DFT results

With r²SCANh, we obtain for Nb4Zr4CuLi11Te8O48 (space group P1) a cell volume per atom of 11 Å³/atom.
With r²SCAN, we obtain for Ga2PdPr (space group Cmcm) a cell volume per atom of 20 Å³/atom.
With r²SCAN, we obtain for LaY5W4Sb2O24 (space group P2) a cell volume per atom of 13 Å³/atom.
Calculations on WSr2O5 (space group P21/c) with HSE yield a cell volume per atom of 18 Å³/atom.
Calculations on CsCuThSe2S (space group Cmcm) with r²SCAN yield a cell volume per atom of 30 Å³/atom.
Calculations on LiZnSiO4H (space group P21) with r²SCAN+D4 yield a cell volume per atom of 10 Å³/atom.
Calculations on InI (space group Cmcm) with HSE06+D3 yield a cell volume per atom of 34 Å³/atom. As measured, InI (Cmcm) has a volume of 37.35 Å³/atom (diffraction).
Calculations on AlLa3Se6 (space group Cmc21) with r²SCAN yield a cell volume per atom of 30 Å³/atom.
With r²SCAN, we obtain for CaInGe2Te4 (space group R-3m) a cell volume per atom of 29 Å³/atom.
Calculations on Ru3TiHfLu (space group P3m1) with r²SCAN yield a cell volume per atom of 16 Å³/atom.
With r²SCAN, we obtain for GaFe (space group Pnma) a cell volume per atom of 13 Å³/atom. Experiment gives GaFe (R-3m) a volume of 13.33 Å³/atom (diffraction).
Calculations on Zn9Ni4Ca (space group I4/mcm) with r²SCAN yield a cell volume per atom of 14 Å³/atom.
Calculations on Hf15CaC8N8 (space group Pm) with DFT-LDA yield a cell volume per atom of 12 Å³/atom.
With r²SCAN, we obtain for Pd5Se4 (space group P42/m) a cell volume per atom of 19 Å³/atom.
Calculations on ZnHg3F4 (space group R-3) with r²SCAN+rVV10 yield a cell volume per atom of 21 Å³/atom.
Calculations on AuBaC4 (space group Pmma) (ISPIN = 1) with r²SCAN+rVV10 yield a cell volume per atom of 16 Å³/atom.